Li3Al2Bi2 in C2/m by PET-MAD-S 1.6 (machine-learned potential) → Hill-averaged shear modulus GH 15.81 GPa, polycrystalline Young's modulus (Hill) 39.65 GPa
Zn7S4Se3 in R3m, R3m ordered phase, 14% dissimilar pairs by PBE → volume 21.5 Å³/atom
LuCoGa5 in P4/mmm, -2% uniaxial strain along [001] by LDA → calculated energy gap 0.00 eV [measured: unstrained LuCoGa5 (P4/mmm): band gap = 0 eV (a metal, no gap)]
HfSi3C4 in P3m1 by GFN1-xTB (tight binding) → calculated energy gap 1.06 eV
BaK2S2 in P-3m1 by PET-OMAD-S+D3(BJ) (machine-learned potential) (remark: without LO-TO splitting) → highest-frequency Γ mode without LO–TO splitting 207 cm-1
Si2GeO6 in C2 by r2SCAN → volume 12.9 Å³/atom
MnFeF4 in Cmmm by PET-OMat-S (machine-learned potential) → lowest Γ-point phonon frequency excluding acoustic modes (imaginary reported as negative) 37.59 cm-1
Fe3Cu3Se4 in Cm by PBE → electronic density of states near the Fermi level (within about 0.2 eV) 0.665 states/eV per atom, spin polarization P close to the Fermi level -30.22 %, largest local spin magnetic moment μ_spin 2.279 Bohr magnetons
ditantalum pentoxide in Cmmm by LDA → volume 13.6 Å³/atom [measured: Ta2O5 (Pmmm): volume = 12.73 Å³/atom (diffraction)]
Ni3Sn2Bi2 in C2/m, -0.75% biaxial strain in the (001) plane by LDA → electronic density of states near the Fermi level (within about 0.2 eV) 0.452 states/eV per atom, strain energy per atom 0.925 meV atom⁻¹, direction-averaged in-plane stress σip (positive for tension) -1.175 GPa
wurtzite zinc telluride in P63mc by LDA → volume 27.1 Å³/atom [measured: volume = 27.59 Å³/atom (diffraction)]
GdPdCd4 in Cmcm by PBE+U → largest local spin magnetic moment μ_spin 6.960 Bohr magnetons